[SOGGA] monoclinic SrNiP₆ [C2/m]: volume = 18.5 Å³/atom
[HSE06+D3] Sb2Sc2Se3Te3 [R3m], -0.5% biaxial strain in the (0001) plane: lattice constant a = 4.019 Å, lattice constant c = 58.84 Å, density = 5.768 g/cm³, mean distance to the nearest neighbour = 2.821 Å, shortest distance from Se to its first shell of neighbours = 2.667 Å, longest distance from Se to its first shell of neighbours = 3.085 Å
[TM] hexagonal Y₃CuSnSe₇ [P6₃], keeping the La₃CuSnSe₇ lattice: calculated band gap = 1.50 eV
[r2SCAN] hexagonal InCuAl₂O₄ [P6̄m2] (remark: without LO-TO splitting): highest zone-center phonon = 813 cm-1
[HSE06] tetragonal Pt₂CuGa [P4/mmm] (remark: doubtful): mean Fermi velocity = 6.516 10⁵ m/s
[v2-sregTM] tetragonal Zr₄NiIn [P4/mcc], at 6 gigapascals: density of states within about 0.4 eV of the Fermi level = 1.303 states/eV per atom
[HSE06] monoclinic Cd₂Zr₃O₈ [C2/m]: calculated band gap = 4.79 eV
[PBEsol+D3] matlockite-type BaFI [P4/nmm]: lowest optical phonon at the zone centre (negative if imaginary) = 69.13 cm⁻¹
[BEEF-vdW] orthorhombic ordered W₀.₅Mo₀.₅Pt [Cmmm]: bulk modulus = 270 GPa
[HSE06] trigonal InBAs₂ [P3m1]: calculated band gap = 0.00 eV
[HSE06+D3] triclinic C₁₀H₈BCl₂N₂ [P1̄], at 1 gigapascals: calculated band gap = 0.36 eV
[r²SCAN+D3(BJ)] trigonal Hf₃SSeTe₄ [P3m1], +1.6% (0001) biaxial strain: calculated band gap = 0.00 eV
[LDA] Ca2In6SiGe [Amm2]: volume = 25.2 Å³/atom
[TASK] Na3AlF6 [I4/mmm]: calculated smallest direct gap = 9.402 eV
[PBEsol] cubic TiTaFeCo [F4̄3m], -1% (001) biaxial strain: orbital moment of the most magnetic element = 0.055 μB, energy relative to the unstrained cell = 2.974 meV/atom, mean in-plane stress, positive in tension = -3.204 GPa
[optB88-vdW] rhombohedral ordered Cd₀.₅Zn₀.₅Te [R3m], -3% (0001) biaxial strain: energy relative to the unstrained cell = 13.79 meV/atom, mean in-plane stress, positive in tension = -2.348 GPa
[HSEsol] LaY2B6 [R-3m], +3% biaxial strain in the (0001) plane, other dimensions held: calculated band gap = 0.00 eV
[HSE06] tetragonal Zn₄NiMnGa₂ [P4/mmm] (remark: not the ground state): density of states within about 0.2 eV of the Fermi level = 0.286 states/eV per atom, spin polarisation near the Fermi level = -26.66 %, largest spin moment on one atom = 4.295 μB
[HSE06] cubic americium dioxide [Fm3̄m], +0.75% (001) biaxial strain (remark: doubtful): calculated band gap = 0.60 eV
[mTASK] Mo2Ir3Co3 [P-6m2] (remark: doubtful): magnetic moment = 0.50 μB/atom
[HSE06] C15 uranium dialuminide, [001] axis strained uniaxially by +1%: magnetic moment = 1.08 μB/atom
[PET-OMAD-S+D3(BJ) (machine-learned potential)] monoclinic BeZn₃S₃Se [Cm] (remark: without LO-TO splitting): highest zone-center phonon = 547 cm-1
[r2SCAN] rhombohedral Zn₃InAlTe₆ [R3]: hole mass (harmonic mean over directions) = 0.392 m_e
[optPBE-vdW] monoclinic C₆H₉InF₃NO [P2₁/c]: calculated band gap = 3.76 eV
[PBEsol] wolframite-type iron tungstate: density of states within about 0.4 eV of the Fermi level = 0.485 states/eV per atom, spin polarisation near the Fermi level = -99.67 %, largest spin moment on one atom = 3.541 μB [experiment: ordered moment = 4.75 μB (for Fe, at 30 K, by neutron diffraction, on a powder)]
[r2SCAN] orthorhombic Zr₈Zn₄InGa₃ [Immm], -3% (010) biaxial strain: longest distance from Zr to its first shell of neighbours = 3.066 Å, strain normal to the (010) plane = 3.837 %
[PBEsol] rhombohedral Pb₄MgS₂Se₃ [R3̄m] (remark: doubtful: the gap is so narrow that the bands may be inverted): hole mass (harmonic mean over directions) = 0.117 m_e
[PET-OMat-S (machine-learned potential)] trigonal NiAuAgSn₂ [P3m1]: lowest optical phonon at the zone centre (negative if imaginary) = 58.16 cm⁻¹
[r2SCAN] rhombohedral Ti₆Cr₇ [R3̄m] (remark: doubtful: it includes the strain energy of another functional's geometry): formation energy = 0.14 eV/atom
[LDA] tetragonal Ba₂VInAl₂S₈ [P4̄2m], keeping the Sr₂VInAl₂S₈ lattice (remark: doubtful: the gap is so narrow that the bands may be crossed or inverted): calculated band gap = 0.03 eV
[PET-MAD-S 1.6 (machine-learned potential)] Mg2SnCdSe4 [C2/m]: volume = 22.9 Å³/atom
[EAM (force field)] CoPt6Ni5 [Cmmm] (remark: without LO-TO splitting): highest zone-center phonon = 245 cm-1